DFT results

## TiO2 (space group P3221)
DFT-PBEsol results
theoretical E_g: 3.39 eV
experiment: TiO2 (anatase, I41/amd): band gap = 3.2 eV (bulk)

## YScNb2O8 (space group P1), -1.5% uniaxial strain along [010], other dimensions held
GW (G0W0@PBEsol) results
theoretical E_g: 4.25 eV

## CsMnI3 (space group P63/mmc)
r2SCAN+rVV10 results
theoretical E_g: 2.81 eV

## MgZn2O3 (space group Imm2), at 15 GPa
mBJ results
theoretical E_g: 3.43 eV
experiment: MgZn2O3 (alloy, P63mc): band gap = 3.99 eV (film, optical transmission)